* trigonal HfTiCN in #156: PBEsol density 9.712 g/cm³, mean nearest-neighbour (NN) spacing 2.187 Å, lattice parameter a 3.075 Å, c-axis length 5.269 Å, average nearest-neighbor distance at the 6-coordinate Ti site 2.173 Å
* tetragonal LaSnPb2 in #123: PBEsol density 9.869 g/cm³, mean nearest-neighbour (NN) spacing 3.414 Å, lattice parameter a 4.829 Å, c-axis length 4.850 Å, avg. distance from Pb to its 12 NNs 3.419 Å, avg. distance from Sn to its 12 NNs 3.419 Å
* Ta2AlB6 in R-3m: PBEsol density 9.464 g/cm³, mean nearest-neighbour (NN) spacing 1.951 Å, lattice parameter a 5.233 Å, c-axis length 10.07 Å, avg. distance from Al to its 12 NNs 2.416 Å, avg. distance from Ta to its 12 NNs 2.423 Å
* D022 VPt3: PBEsol density 18.34 g/cm³, mean nearest-neighbour (NN) spacing 2.718 Å, lattice parameter a 3.844 Å, c-axis length 7.800 Å, average nearest-neighbor distance at the 12-coordinate Pt site 2.731 Å [expt.: a = 3.86 Å (TiAl3 type (DO22))]
* cubic W in #229: PBEsol density 19.45 g/cm³, mean nearest-neighbour (NN) spacing 2.732 Å, lattice parameter a 3.154 Å, average nearest-neighbor distance at the 8-coordinate W site 2.732 Å [expt.: density = 19.3 g/cm³ (bcc, wire), a = 3.165 Å (cubic, 293 K, asymmetric X-ray film method)]
* ZrSiO4 in I41/amd: PBEsol density 4.644 g/cm³, mean nearest-neighbour (NN) spacing 1.715 Å, lattice parameter a 6.618 Å, c-axis length 5.986 Å, avg. distance from Zr to its 8 NNs 2.197 Å [expt.: density = 4.56 g/cm³ (tetragonal, 293 K), a = 6.604, c = 5.979 Å (zircon, synthetic)]
* AuCu3-type YPt3: PBEsol density 16.69 g/cm³, mean nearest-neighbour (NN) spacing 2.873 Å, lattice parameter a 4.063 Å, average nearest-neighbor distance at the 12-coordinate Pt site 2.873 Å [expt.: a = 4.069 Å (diffraction)]
* TlGaSe2 in I4/mcm: r2SCAN density 6.724 g/cm³, mean nearest-neighbour (NN) spacing 2.637 Å, lattice parameter a 8.131 Å, c-axis length 6.456 Å, average nearest-neighbor distance at the 4-coordinate Ga site 2.440 Å [expt.: density = 6.72 g/cm³ (TlSe type, high-pressure form II, directly measured density), a = 8.053, c = 6.417 Å (diffraction)]
* tetragonal Ge3C in #115: PBEsol density 5.672 g/cm³, mean nearest-neighbour (NN) spacing 2.159 Å, lattice parameter a 3.590 Å, c-axis length 5.221 Å, average nearest-neighbor distance at the 4-coordinate C site 2.091 Å
* cubic AlAs: PBEsol density 3.694 g/cm³, mean nearest-neighbour (NN) spacing 2.459 Å, lattice parameter a 5.680 Å, average nearest-neighbor distance at the 4-coordinate Al site 2.459 Å [expt.: density = 3.7 g/cm³, a = 5.661 Å (zincblende, 298 K)]
* tetragonal WRhCo2 in #123: PBEsol density 13.81 g/cm³, mean nearest-neighbour (NN) spacing 2.570 Å, lattice parameter a 3.683 Å, c-axis length 3.587 Å, average nearest-neighbor distance at the 12-coordinate W site 2.581 Å
* tetragonal CaSi2 in #141: PBEsol density 2.666 g/cm³, mean nearest-neighbour (NN) spacing 2.547 Å, lattice parameter a 4.219 Å, c-axis length 13.47 Å, shortest Ca–X distance (X any atom) 3.065 Å [expt.: density = 2.58 g/cm³ (α-ThSi2 type, high-pressure high-temperature synthesised form, X-ray diffraction), a = 4.283, c = 13.52 Å (tetragonal)]